[r2SCAN] orthorhombic Cu3NiO4 (space group Fmmm, no. 69): density = 6.210 g/cm³, mean distance to the nearest neighbour = 1.886 Å, lattice constant a = 5.674 Å, lattice constant b = 5.798 Å, lattice constant c = 10.19 Å, mean distance from Cu to its 4 nearest neighbours = 1.940 Å
[PET-OMat-S (machine-learned potential)] FeB4 (space group Pnnm): volume = 7.2 Å³/atom; vs measured: volume = 7.28 Å³/atom (diffraction)
[r2SCAN] tetragonal ordered IrIn0.5Ga0.5 (space group P4/mmm, no. 123), lead substitutional on gallium (PbGa), 1 in 8: lattice constant a = 3.001 Å, lattice constant c = 6.942 Å, mean distance from the doped site to its 8 nearest neighbours = 2.709 Å, change in volume per atom = 2.144 %
[r2SCAN] tetragonal Sc3BC3(110) (space group P4/mmm, no. 123), 9.3 Å film: mean distance to the nearest neighbour = 1.873 Å, distance between the film's outermost nuclei = 7.240 Å, shortest distance between two atoms = 1.451 Å